Simulation summary

Crystal; Symmetry; Case; observed; Functional; Result
Zr2HfBa3O9; P4/mmm, no. 123; -; -; DFT (PBE); "a-axis length 4.224 Å; cell length c 12.68 Å; density ρ 6.732 g/cm³; mean NN distance 2.283 Å"
In3GaP3As; R3m; +2% biaxial strain in the (0001) plane; -; DFT (PBEsol); "a-axis length 4.197 Å; cell length c 40.01 Å; density ρ 4.749 g/cm³; mean NN distance 2.504 Å; shortest bond length from P to its first coordination sphere 2.358 Å; longest P bond length in the first coordination shell 2.561 Å"
AlGa2ScN4; Pm, no. 6; -; -; DFT (PBE); "a-axis length 5.251 Å; unit cell dimension b 3.268 Å; cell length c 5.677 Å; density ρ 4.558 g/cm³; mean NN distance 1.948 Å; β angle of the conventional unit cell 90.39 °"
MgGePBi; R3m; +0.8% uniaxial strain along [1-100]; -; DFT (PBE); "a-axis length 3.634 Å; density ρ 5.280 g/cm³; mean NN distance 2.611 Å; shortest bond length from Mg to its first coordination sphere 2.530 Å; longest Mg bond length in the first coordination shell 2.530 Å"
Mg4S2SeTe; Cmmm, no. 65; -; -; DFT (PBEsol); "a-axis length 7.721 Å; unit cell dimension b 10.88 Å; cell length c 3.860 Å; density ρ 3.767 g/cm³; mean NN distance 2.693 Å"
Nb2C; P-3m1, no. 164; -; a = 3.122, c = 4.964 Å (Mo2C type), density = 7.85 g/cm³ (Mo2C type, x-ray); DFT (PBE); "a-axis length 3.135 Å; cell length c 4.986 Å; density ρ 7.739 g/cm³; mean NN distance 2.197 Å"
ZrTi3Si8; C222; -2% uniaxial strain along [100]; -; DFT (PBEsol); "a-axis length 8.136 Å; unit cell dimension b 8.644 Å; cell length c 4.850 Å; density ρ 4.474 g/cm³; mean NN distance 2.544 Å; shortest bond length from Si to its first coordination sphere 2.514 Å"
fcc Pb; -; -; a = 4.95 Å (cF4, 298 K), density = 11.34 g/cm³ (cast); DFT (PBE); "a-axis length 5.050 Å; density ρ 10.69 g/cm³; mean NN distance 3.571 Å; minimum nearest-neighbour distance for Pb 3.571 Å"
Cu2FCl; P4/mmm; at 8 GPa; -; DFT (PBEsol); "a-axis length 3.340 Å; cell length c 4.426 Å; density ρ 6.107 g/cm³; mean NN distance 2.213 Å; shortest bond length from F to its first coordination sphere 2.213 Å; longest F bond length in the first coordination shell 2.361 Å"
Al4GaAs4Sb; R3m, no. 160; -0.8% isotropic strain within the (0001) plane; -; DFT (PBE); "a-axis length 4.096 Å; cell length c 50.79 Å; density ρ 4.048 g/cm³; mean NN distance 2.498 Å; shortest bond length from Sb to its first coordination sphere 2.595 Å; longest Sb bond length in the first coordination shell 2.679 Å"
hcp Ag; P63/mmc, no. 194; [0001] axis strained uniaxially by -0.5%; "unstrained Ag (Fm-3m): density = 10490 kg/m³, or 10.49 g/cm³ (>99% pure); unstrained Ag (P63/mmc): a = 2.93, c = 4.79 Å (diffraction)"; DFT (PBE); "a-axis length 2.941 Å; cell length c 4.759 Å; density ρ 10.05 g/cm³; mean NN distance 2.923 Å; shortest bond length from Ag to its first coordination sphere 2.923 Å; longest Ag bond length in the first coordination shell 2.941 Å"
BiNiAsO5; P-1, no. 2; -; -; PBE+U; "a-axis length 5.328 Å; unit cell dimension b 6.822 Å; cell length c 6.941 Å"
Al3Fe2Sm; Pbcm, no. 57; -; -; DFT (PBE); "a-axis length 12.59 Å; unit cell dimension b 6.094 Å; cell length c 5.257 Å"
wurtzite MgTe; -; +1% isotropic strain within the (0001) plane; "unstrained MgTe (P63mc): a = 4.54, c = 7.395 Å; unstrained MgTe (wurtzite, P63mc): density = 3.85 g/cm³"; DFT (PBE); "a-axis length 4.654 Å; cell length c 7.439 Å; density ρ 3.616 g/cm³; mean NN distance 2.826 Å; shortest bond length from Mg to its first coordination sphere 2.826 Å; longest Mg bond length in the first coordination shell 2.832 Å"
W4SSe7; P3m1; +2.4% uniaxial strain along [1-100]; -; PBE+D3(BJ); "a-axis length 3.320 Å; cell length c 25.32 Å; density ρ 9.201 g/cm³; mean NN distance 2.516 Å; shortest bond length from Se to its first coordination sphere 2.533 Å; longest Se bond length in the first coordination shell 2.559 Å"
AlIn3O6; R3, no. 146; [1-100] axis strained uniaxially by +1.5%; -; DFT (PBEsol); "a-axis length 5.389 Å; cell length c 14.01 Å; density ρ 6.678 g/cm³; mean NN distance 1.997 Å; shortest bond length from Al to its first coordination sphere 1.909 Å; longest Al bond length in the first coordination shell 1.998 Å"